According to PBEsol+SOC, MnSc2S2Se2 (space group P1) has a magnetic moment per atom of 0.71 μB per atom.
According to r2SCAN meta-GGA, Sc₃MoSn₂N₂ (space group P3m1) has a density of 6.357 g cm⁻³, a mean nearest-neighbor separation of 2.394 Å, a lattice parameter a of 3.261 Å, a lattice constant c of 14.07 Å and an avg. NN distance at the Mo site (3 neighbors) of 2.177 Å.
At the vdW-DF-cx level, Sr₃NbSn₂O₉ (space group P-3m1) (in the unit cell of Ba₃NbSn₂O₉) shows a D(E) averaged from about 0.4 eV below to about 0.4 eV above EF of 0.282 states/eV per atom.
At the GGA-PBEsol level, Ca₃InO (space group Pm-3m) shows a minimum optical phonon frequency ω_min at the Γ point (imaginary modes negative) of 116.7 1/cm, an electron-phonon coupling constant λ of 0.390 and a conduction-electron mean free path at room temperature of 4.643 nm.
At the PET-OMAD-S (machine-learned potential) level, ordered In₀.₂₅Ga₀.₂₅Al₀.₅Sb (space group Amm2) shows a V/N of 30.3 Å^3/atom.
At the HSE06 hybrid DFT level, Na2PdPtP2S8 (space group Fmmm) shows a theoretical bandgap energy of 2.17 eV.
According to vdW-DF2, PtPdAgMg (space group Pmmm) has a theoretical bandgap energy of 0.00 eV.
According to HSE06 hybrid DFT, NiAgIn2 (space group P-3m1) has a V/N of 20.2 Å^3/atom.
According to r2SCAN meta-GGA, Mn₅Cu (space group Cmmm) (remark: doubtful: the cell isn't fully relaxed) has a V/N of 13.5 Å^3/atom.
According to N12-SX, wurtzite GaN (space group P6₃mc) (ε_[1-100] = +2.4%, uniaxial) has a theoretical bandgap energy of 3.30 eV. As measured, unstrained GaN (wurtzite, P63mc) has a band gap of 3.42 eV (300 K).
At the r2SCAN meta-GGA level, ZrMoN (space group P4/nmm) (remark: without LO-TO splitting) shows a maximum zone-center phonon frequency (no LO-TO splitting) of 554 1/cm.
At the r2SCAN meta-GGA level, ordered Mg₀.₄Cd₀.₆S₀.₈Se₀.₂ (space group Imm2) (under biaxial strain of +1.5% in the (001) plane) shows a strain energy per atom of 1.619 meV per atom and an average in-plane normal stress (+ tensile, − compressive) of 0.679 GPa.
At the MS-PBEl level, CaFe₂Si₂N (space group I4/mmm) shows a magnetic moment per atom of 0.50 μB per atom.
According to MACE-MPA-0 (machine-learned potential), LuNbO₄ (space group Cmc2₁) (remark: without LO-TO splitting) has a maximum zone-center phonon frequency (no LO-TO splitting) of 894 1/cm.
According to r2SCAN+D3(BJ), InVO₄ (space group I4₁/a) has a V/N of 10.8 Å^3/atom. In the lab, InVO4 (Cmcm) shows a volume of 13.53 Å³/atom (diffraction).
At the r2SCAN meta-GGA level, CaHOF (space group R3m) (under biaxial strain of +1.6% in the (0001) plane) (remark: without LO-TO splitting) shows a maximum zone-center phonon frequency (no LO-TO splitting) of 3663 1/cm.
At the GGA-PBEsol level, B8 BaO (ε_[1-100] = -1.2%, uniaxial) shows a minimum optical phonon frequency ω_min at the Γ point (imaginary modes negative) of 82.01 1/cm, an average high-frequency dielectric constant of 4.671 and an orientationally averaged refractive index in the long-wavelength limit of 2.161. In the lab, unstrained BaO (Fm-3m) shows an electronic permittivity of 4 (square of refractive index) and a refractive index of 1.98 (at 589.3 nm, 293 K).
At the HSE06 hybrid DFT level, Zn3Al2O6 (space group R3m) shows a theoretical bandgap energy of 3.49 eV.
At the r2SCAN+rVV10 level, KRbIn₂As₂O (space group Cm) (shear strain of +2.25% between the [010] and [100] directions) shows a strain energy per atom of 0.876 meV per atom and a τ_shear of 0.476 GPa.
According to HISS+SOC, PbGe3O8 (space group R-3) has an effective mass of electrons of 0.26 m_0.
According to GGA-PBEsol, Sr2ZnSbBi (space group Pmmn) (remark: without LO-TO splitting) has a maximum zone-center phonon frequency (no LO-TO splitting) of 199 1/cm.
At the GGA-PBEsol level, TiNb5Al2C4 (space group P3m1) shows a formation energy per atom of -0.68 eV per atom.
According to GGA-PBEsol, Y₂SiSe (space group R-3m) has a C13 of 52.75 GPa, a C33 of 120.9 GPa, a C44 of 64.76 GPa, a polarization-averaged intraband plasma energy of 2.538 eV, a basal-plane Drude plasma energy ħω_p of 2.722 eV and a Drude plasma energy ħω_p along the c axis of 2.123 eV.
According to r2SCAN meta-GGA, CuInSnSe4 (space group I-4) (remark: doubtful: two programs disagree under PBEsol) has a Tr(κL)/3 at room temperature of 4.186 W/m·K, a lattice thermal conductivity perpendicular to the c axis at room temperature of 3.554 W/m·K and an average κL at room temperature (isotopically pure) of 4.253 W/m·K.
At the GW (G0W0@PBEsol) level, Mo₂P₃ (space group P-6m2) shows a theoretical bandgap energy of 0.00 eV.
According to GGA-PBEsol, ordered Ga₀.₅In₀.₅S (space group R3m) has a V/N of 21.0 Å^3/atom.
According to HISS, Zn₅HgS₂Te₄ (space group P3m1) has a theoretical bandgap energy of 0.93 eV.
At the r2SCAN meta-GGA level, LaIr₂B₂N (space group I4/mmm) shows a formation energy per atom of -1.05 eV per atom.
According to PET-OMAD-S (machine-learned potential), ordered Ge₀.₈Sn₀.₂Se₀.₆Te₀.₄ (space group R3m) has an incompressibility of 42 GPa.
According to HSE06 hybrid DFT, BaSrCu2Zn2 (space group P-3m1) has a V/N of 26.0 Å^3/atom.
At the GGA-PBEsol level, HfTi2SnC4 (space group P3m1) (remark: doubtful) shows an average high-frequency dielectric constant of 18.25, a Tr(κL)/3 at room temperature of 33.57 W/m·K, a lattice thermal conductivity perpendicular to the c axis at room temperature of 42.78 W/m·K, a c-axis lattice thermal conductivity at room temperature of 15.15 W/m·K, an average κL at room temperature (isotopically pure) of 36.34 W/m·K and an orientationally averaged refractive index in the long-wavelength limit of 4.272.
According to HISS, CsCl-type MnPd (under biaxial strain of -2% in the (110) plane) (remark: not the ground state) has a magnetic moment per atom of 2.40 μB per atom.